HgC4F6 in P-1 | r2SCAN+D4 | mean atomic volume: 14.0 Å³ per atom; vs expt.: volume = 13.73 Å³/atom (110 K, diffraction)
CoSnB2O6 in R-3 | r2SCAN+U | mean atomic volume: 9.7 Å³ per atom
LiNi2NbO6 in R3 | r2SCAN | total magnetic moment per atom: 0.20 μB per atom
BeMnSrAs2 in P4/nmm | r2SCAN+rVV10 | mean atomic volume: 19.9 Å³ per atom
Ir5NiSc2B2 in P4/mbm, no spin | r2SCAN | calculated band-gap energy: 0.00 eV
FeTiAs in I4/mmm, double counting: fixed, kelvin: 600 | PBEsol+DMFT at 600 K with a fixed double counting | minimum of the magnetic-ion character at the VBM and at the CBM (DMFT, 0 if gapless or if the gap is set by a wide band): 0.0 %
KB2F7 in Pca2_1 | r2SCAN | mean atomic volume: 13.5 Å³ per atom
MnNa4OF4 in P4/nmm | r2SCAN | maximum magnetic moment on an individual atom: 4.14 μ_B | magnetization: 0.00 T | min(E_non-FM) − EFM: -69 meV per magnetic atom